B2 CoAl (space group No. 221), pressure: 6 GPa by PET-OMAD-S (machine-learned potential) → longitudinal speed of sound in a polycrystal 7.568 km/s, transverse speed of sound in a polycrystal 4.395 km/s, elastic Debye temperature 655.0 K; vs observed: CoAl (Pm-3m) at ambient pressure: Debye temperature = 630 K (calorimetric, adiabatic low-temperature calorimetry)
antiperovskite Sc3BIn (space group Pm-3m) by PET-OMAD-S (machine-learned potential) → longitudinal speed of sound in a polycrystal 5.636 km/s, transverse speed of sound in a polycrystal 3.294 km/s, elastic Debye temperature 401.1 K
Ru3OsSi4 (space group No. 229) by GGA-PBEsol → longitudinal speed of sound in a polycrystal 6.686 km/s, transverse speed of sound in a polycrystal 3.499 km/s, elastic Debye temperature 503.1 K
Be5Pd (space group F-43m) by PET-OMAD-S (machine-learned potential) → longitudinal speed of sound in a polycrystal 8.014 km/s, transverse speed of sound in a polycrystal 5.024 km/s, elastic Debye temperature 798.1 K